Computed values

According to r2SCAN+rVV10, tetragonal silver mercury oxide (Ag2HgO2) in P4_32_12 has a shear modulus G of 16 GPa and a tensile modulus of 44 GPa. According to r2SCAN+rVV10, stannite Cu2HgSiTe4 in I-42m has a shear modulus G of 24 GPa and a tensile modulus of 63 GPa. According to r2SCAN+rVV10, triclinic lithium molybdenum oxide (LiMo2O4) in P-1 has a shear modulus G of 51 GPa and a tensile modulus of 129 GPa. At the DFT-r2SCAN level, ScPt2Al in Fm-3m shows a shear modulus G of 14 GPa and a tensile modulus of 41 GPa. At the DFT-r2SCAN level, hexagonal potassium mercury phosphide (KHgP) in P6_3/mmc shows a shear modulus G of 21 GPa and a tensile modulus of 53 GPa. According to DFT-r2SCAN, tetragonal Y-Ga compound YGa2 in I4_1/amd has a shear modulus G of 56 GPa and a tensile modulus of 138 GPa. According to DFT-r2SCAN, cubic gadolinium lead carbide (Gd3PbC) in Pm-3m has a shear modulus G of 55 GPa and a tensile modulus of 134 GPa. According to DFT-PBE, LiH in I-43d has a shear modulus G of 5.5 GPa and a tensile modulus of 15 GPa. Measurements on LiH (Fm-3m) find a shear modulus of 36 GPa (isotropic average of measured elastic constants) and a Young's modulus of 79.3 GPa (polycrystal, 298 K, 7Li isotope, Voigt average of single-crystal constants, ultrasound).